Calculated properties

Sr2PdO4 (010) (Pbam), 4.9 Å film by r2SCAN → theoretical minimum direct band gap 0.937 eV
Ag2HgSiS3Te (010) (Cm), 11.9 Å film by HSEsol → theoretical minimum direct band gap 1.896 eV
ordered InTe0.5Se0.5 (P-3m1), 2D form, 2 layers by TASK → theoretical minimum direct band gap 1.894 eV
Ca2BeN2 (I4/mmm) by TASK → theoretical minimum direct band gap 2.485 eV
C3A (101) (I4/mmm), 10.8 Å film by PBEsol → theoretical minimum direct band gap 3.432 eV
BeZn3Te4 (I-42m) by HSE06 → theoretical minimum direct band gap 2.672 eV
RbTlI2 (R-3m) by HSE06 → theoretical minimum direct band gap 3.889 eV
zinc metavanadate (Amm2) by OFR2 → theoretical minimum direct band gap 1.668 eV; vs measured: ZnV2O6 (C2/m): smallest direct gap 2.6 eV (powder, diffuse reflectance)
K2BeO2 (P2_1/c) by HSEsol → theoretical minimum direct band gap 4.727 eV
sodium hexafluoroscandate (001) (P2_1/c), 16.2 Å film by HISS → theoretical minimum direct band gap 9.275 eV
CaSb2F12 (C2), 2D form, 1 layer by HSEsol → theoretical minimum direct band gap 7.467 eV
Ba2MgBi2 (Cmc2_1) by HSEsol → theoretical minimum direct band gap 0.885 eV, orientationally averaged effective hole mass (harmonic average) 0.233 m₀
ordered Mg0.25Cd0.75Se0.75Te0.25 (11-20) (P3m1), 8.7 Å film by HISS → theoretical minimum direct band gap 2.720 eV
strontium nitride fluoride (001) (Fd-3m), 13.2 Å film by r²SCAN+D4 → theoretical minimum direct band gap 1.193 eV
CuHgSI (Pna21), (100) surface, 10.6 Å film by HSEsol → theoretical minimum direct band gap 2.173 eV
InAl2B2As5 (Cm) by HSE06 → theoretical minimum direct band gap 0.813 eV
Zn2In2O5 (R3m) by HSE06 → theoretical minimum direct band gap 2.469 eV
CdSnSCl2 (Cmcm), 2D form, 2 layers by HSE12s → theoretical minimum direct band gap 3.506 eV, orientationally averaged effective hole mass (harmonic average) 3.356 m₀
RbSrSb (P4/nmm) by rSCAN → theoretical minimum direct band gap 1.623 eV
AsSe2 (C2), 2D form, 1 layer by HSE06+D3 → theoretical minimum direct band gap 2.834 eV
barium metaniobate (110) (C2/m), 10.8 Å film by HSE06 → theoretical minimum direct band gap 5.402 eV; vs measured: bulk BaNb2O6 (C2221): band gap 3.77 eV (powder, diffuse reflectance)
ordered CdSe0.8Te0.2 (100) (I-4), 9.7 Å film by HSE03 → theoretical minimum direct band gap 1.651 eV; vs measured: CdSe0.8Te0.2 (alloy, P63mc): band gap 1.56 eV (film, optical absorption)
In2BP3 (I-4m2), (100) surface, 7.5 Å film by r²SCAN+D3(BJ) (remark: doubtful: the gap is so narrow that the bands may be crossed or inverted) → theoretical minimum direct band gap 0.553 eV
ZrSe2Cl2 (C2/m) by HSE12 → theoretical minimum direct band gap 2.277 eV
ordered Cs0.8K0.2Au (110) (P4/mmm), 5.9 Å film by HSE06 → theoretical minimum direct band gap 1.706 eV
tetragonal yttrium orthoniobate (101) (I4_1/a), 4.7 Å film by HSE12s → theoretical minimum direct band gap 5.522 eV; vs measured: bulk YNbO4 (C2/c): optical gap 4.3 eV (luminescence excitation spectrum)
Tl2ZrF6 (P-3m1), (10-10) surface, 5.3 Å film by HSE06 → theoretical minimum direct band gap 6.633 eV
Rb2ZrCl4Br2 (C2/m) by HSEsol → theoretical minimum direct band gap 4.502 eV; vs measured: Rb2ZrCl4Br2 (alloy, Fm-3m): optical gap 3.78 eV (optical band gap)
Ra2TeH2 (I4/mmm) by r2SCAN → theoretical minimum direct band gap 2.219 eV
Hf2Ni2GaBi (I-42d) by r²SCAN-L → theoretical minimum direct band gap 0.402 eV
B1 strontium sulphide (110), 8.4 Å film by TASK → theoretical minimum direct band gap 4.078 eV; vs measured: bulk SrS (NaCl type, Fm-3m): smallest direct gap 4.83 eV (single crystal, 2 K, direct gap at X point)
Sr4HgPb2 (R-3m) by HSE06 → theoretical minimum direct band gap 0.505 eV, orientationally averaged effective hole mass (harmonic average) 0.159 m₀